Computed values

## monoclinic Ca4Sr2Te5Se in C2/m, #12
MS0 results
remark: doubtful
electron effective mass: 0.38 m_e

## tetragonal CoLi2Sr2O2S2 in I4/mmm, #139, [001] axis strained uniaxially by -0.75%
r²SCAN results
density of states within about 0.2 eV of the Fermi level: 0.221 states/eV per atom
spin polarisation near the Fermi level: -75.76 %
largest spin moment on one atom: 2.208 μB
energy relative to the unstrained cell: 0.457 meV/atom
uniaxial stress, positive in tension: -0.584 GPa

## Cu2InAuSn2 in P-4m2
r²SCAN results
formation energy: -0.01 eV/atom

## tetragonal VNO5 in P4/nmm, #129
GW (G0W0@HSE06) results
computed smallest direct gap: 3.845 eV

## MoPt3 in Pmmn, +1.6% biaxial strain in the (100) plane
HSE results
remark: doubtful: the k-mesh, or the interpolation on it, may be too coarse
density of states within about 0.2 eV of the Fermi level: 0.549 states/eV per atom

## α-PbO2-type germanium dioxide in Pbcn, #60, -0.75% (001) biaxial strain
PET-MAD-S 1.6+D3(BJ) (machine-learned potential) results
volume: 9.0 Å³/atom
lab value: unstrained GeO2 (P42/mnm): volume 9.21 Å³/atom (diffraction)

## tetragonal W2V5Hf in I4/mmm, #139
r²SCAN results
resistivity from phonons at 300 K (in the basal plane): 25.55 μΩ cm
resistivity from phonons at 300 K (along c): 25.02 μΩ cm
electron-phonon coupling constant λ: 1.166
electrons' mean free path at 300 K: 2.211 nm

## rhombohedral Zn5SSe4 in R3m, #160, -1.2% (11-20) biaxial strain
GGA-PBEsol results
computed smallest direct gap: 1.290 eV
lab value: ZnS0.2Se0.8 (P63mc): band gap 2.84 eV (nanostructure, UV-vis absorption edge)

## orthorhombic CuNCO in Cmcm, #63
PBE0 results
computed band gap: 3.83 eV

## tetragonal RhRuBa2Ge2 in P-4m2, #115
GGA-PBEsol results
remark: without LO-TO splitting
highest zone-center phonon: 256 cm-1

## rhombohedral Ag2AuNi in R3m, #160
AM05 results
remark: doubtful
magnetic moment: 0.08 μB/atom

## monoclinic SnBa2I6 in C2/m, #12
r2SCAN+rVV10 results
remark: without LO-TO splitting
highest zone-center phonon: 116 cm-1

## orthorhombic La2SeO5 in Aem2, #39
HSE06+D3(BJ) results
volume: 16.1 Å³/atom

## MgTe in F-43m, +1% uniaxial strain along [001]
r²SCAN results
energy relative to the unstrained cell: 0.247 meV/atom
uniaxial stress, positive in tension: 0.237 GPa

## zincblende mercury selenide in F-43m, #216, -2% (111) biaxial strain
GGA-PBEsol results
computed band gap: 0.00 eV
lab value: unstrained HgSe (F-43m): band gap 0.0 eV (zero-gap material)

## tetragonal In2ZnMg3 in P4/mmm, #123
optB88-vdW results
density of states within about 0.2 eV of the Fermi level: 0.397 states/eV per atom

## BaAu2SnSe4 in I222
rSCAN results
remark: doubtful
electron effective mass: 0.38 m_e

## CuAgGa2S2Se2 in P1
HLE17 results
hole mass (harmonic mean over directions): 0.522 m_e

## CSi11 in Pmm2
r²SCAN results
density: 2.437 g/cm³
mean distance to the nearest neighbour: 2.203 Å
lattice constant a: 3.711 Å
lattice constant b: 11.24 Å
lattice constant c: 5.245 Å
mean distance from the C site to its 4 nearest neighbours: 2.031 Å

## rhombohedral Al5AsSb4 in R3m, #160, P = 1.5 GPa
GGA-PBEsol results
lowest optical phonon at the zone centre (negative if imaginary): 36.49 cm⁻¹

## rhombohedral GeSi6C in R3m, #160
GGA-PBEsol results
lowest optical phonon at the zone centre (negative if imaginary): 82.72 cm⁻¹

## stannite CdAg2GeSe4
GGA-PBEsol results
formation energy: -0.26 eV/atom

## cubic AlCu in Pm-3m, #221, (001) plane strained biaxially by +2.4%, remaining dimensions unchanged
PET-OMat-S (machine-learned potential) results
remark: without LO-TO splitting
highest zone-center phonon: 220 cm-1

## costibite cobalt antimony sulfide in Pmn21, #31
MS2 results
computed smallest direct gap: 0.642 eV
lab value: CoSbS (pararammelsbergite type, Pbca): band gap 0.5 eV (thermal gap, from data above 600 K, resistivity vs temperature)

## CaCd2Zn2Te5 in R3m, -1.5% uniaxial strain along [0001]
r2SCAN+rVV10 results
volume: 33.3 Å³/atom

## SrSnAs in Cmcm
PET-OMat-S (machine-learned potential) results
bulk modulus: 30 GPa

## triclinic AgCaI5Br in P1, #1
HSE12s results
volume: 39.6 Å³/atom

## orthorhombic Cu2SiSe2Te in Imm2, #44, at the lattice parameters of Cu2GeSe2Te
r²SCAN results
mean distance to the nearest neighbour: 2.392 Å
mean distance from the Si site to its 4 nearest neighbours: 2.459 Å

## Ca2SeF2 in I4/mmm
GGA-PBEsol results
elastic constant C13: 32.68 GPa
elastic constant C33: 123.3 GPa
elastic constant C44: 15.43 GPa
Poisson's ratio (Hill average): 0.308
longitudinal speed of sound in a polycrystal: 5.203 km/s
transverse speed of sound in a polycrystal: 2.741 km/s

## tetragonal Sn2Sr in I41/amd, #141
GGA-PBEsol results
formation energy: -0.49 eV/atom

## tetragonal Ga4AsSb3 in P-4m2, #115
GGA-PBEsol results
remark: doubtful: two programs disagree under PBEsol
volume: 27.1 Å³/atom

## orthorhombic SiTe (silicon monotelluride) in Cmc21, #36
optB88-vdW results
lowest optical phonon at the zone centre (negative if imaginary): 55.97 cm⁻¹